Computed values

CuBS₂ (space group I4̄2d, #122), +3% biaxial strain parallel to (110) | evGW0@r2SCAN | calculated Eg (direct) 2.586 eV [experiment: CuBS2 (I-42d): optical gap = 3.61 eV (at an unstated temperature, by diffuse reflectance, on a powder)]
Ag3VS3Se (space group R3m) | MACE-MPA-0 (machine-learned potential) | lowest Γ-point phonon frequency excluding acoustic modes (imaginary reported as negative) 14.74 1/cm
SnGe₄C (space group I4̄m2, #119) | DFT-LDA | formation energy per atom 0.5 eV per atom
SrSnF₆ (space group R3̄m, #166) | PET-MAD-S 1.6+D3(BJ) (machine-learned potential) | C44 18.66 GPa | isotropic Poisson ratio (VRH) 0.385 | polycrystalline longitudinal elastic wave velocity vl 4.254 km/s | polycrystalline shear wave velocity 1.838 km/s | ΘD (elastic) 258.9 K